First-principles data

In the lab, AlP (F-43m) at ambient pressure shows a band gap of 2.45 eV (300 K, indirect absorption edge).
Task: estimate the DD-RSH-CAM result for wurtzite AlP in P63mc (at 0.5 GPa).
Answer: calculated band gap 2.7 eV

As measured, unstrained NbAs2 (C2/m) has a volume of 18.01 Å³/atom (295 K, diffraction).
Task: estimate the PET-OMat-S+D3(BJ) (machine-learned potential) result for NbAs₂ (niobium diarsenide) in C2/m (+1% biaxial strain parallel to (001)).
Answer: volume 18 Å³/atom

Q: What does GGA-PBEsol give for V₂PtSi₂ in P4/mbm?
A: The bulk modulus is 208 GPa.

Task: estimate the HSE result for NaAlSe2 in C2/c.
Answer: lattice constant a 8.751 Å, lattice constant b 9.353 Å, lattice constant c 6.229 Å, density 3.370 g/cm³, mean distance to the nearest neighbour 2.536 Å and β of the conventional cell 126.5 °

Task: estimate the PET-OMat-S (machine-learned potential) result for Ba2MgCd3Ge4 in C222.
Answer: transverse speed of sound in a polycrystal 2.073 km/s and elastic Debye temperature 231.7 K

When ScAgO2 (R-3m) is measured, the optical gap is 3.8 eV (powder, diffuse reflectance).
Q: What does HSE give for ScAgO₂ in P6₃/mmc?
A: The calculated band gap is 3.6 eV.

Task: estimate the HSE result for Bi₂In₆Ca₃Sb in C2/m.
Answer: density of states within about 0.4 eV of the Fermi level 0.369 states/eV per atom and energy of mixing from CaIn2Bi and CaIn2Sb in the P4/mmm structure 0.348 meV/atom

Task: estimate the PET-OMAD-S (machine-learned potential) result for ordered In₀.₂₅Al₀.₇₅P₀.₅Sb₀.₅ in R3m (remark: without LO-TO splitting).
Answer: highest zone-center phonon 418 cm-1

Task: estimate the r²SCAN result for Zn2Ge2P3Bi in C2.
Answer: density 5.372 g/cm³, mean distance to the nearest neighbour 2.397 Å, lattice constant a 12.47 Å, lattice constant b 5.623 Å, lattice constant c 5.694 Å and β of the conventional cell 116.5 °

Task: estimate the RPA@PBEsol result for Zn₂NiCo in P4/mmm (remark: doubtful: it includes the strain energy of another functional's geometry).
Answer: formation energy -0.1 eV/atom

Q: What does HSE give for SnMg₃SrN₄ in Cm (+1.5% biaxial strain parallel to (001))?
A: The lowest optical phonon at the zone centre (negative if imaginary) is 59.31 cm⁻¹.

When CdAl2S4 (I-4) is measured, the volume is 22.82 Å³/atom (diffraction).
Task: estimate the DFT-LDA result for defect chalcopyrite cadmium thioaluminate.
Answer: volume 21 Å³/atom